MgIrAl2 (space group Fm-3m)
functional: PBEsol
electronic density of states near the Fermi level (within about 0.4 eV): 0.242 states/eV per atom

MgCuAl2 (space group Cmcm), neutral Mg vacancy, 32-atom cell
functional: r2SCAN
electronic density of states near the Fermi level (within about 0.4 eV): 0.273 states/eV per atom

TiCoNiSi6 (space group P3m1), Ge at the Si position (next to 3 Co, 6 Si and 1 Ti), 1 in 24
functional: PBEsol
electronic density of states near the Fermi level (within about 0.4 eV): 0.306 states/eV per atom

SnHfNb2S8 (space group P3m1), neutral S monovacancy (site 2 of 8), 48-atom cell
functional: r²SCAN+D3(BJ)
electronic density of states near the Fermi level (within about 0.4 eV): 0.412 states/eV per atom

C15 LuFe2 (space group Fd-3m)
functional: r2SCAN
electronic density of states near the Fermi level (within about 0.4 eV): 0.790 states/eV per atom
spin polarisation near the Fermi level: -53.15 %
largest single-site spin moment (m_max): 2.428 μB
experimental value: ordered moment = 1.7 μB (for Fe, by neutron diffraction)

TaW2MoSi8 (space group P2/m)
functional: r2SCAN
electronic density of states near the Fermi level (within about 0.4 eV): 0.223 states/eV per atom

LiMg3Ag4 (space group Im-3m), neutral Mg vacancy, 32-atom cell
functional: PBE
electronic density of states near the Fermi level (within about 0.4 eV): 0.305 states/eV per atom

Sn2Si3CGe4 (space group Imm2), In at the Si position (site 3 of 3), 1 in 9
functional: LDA
electronic density of states near the Fermi level (within about 0.4 eV): 0.178 states/eV per atom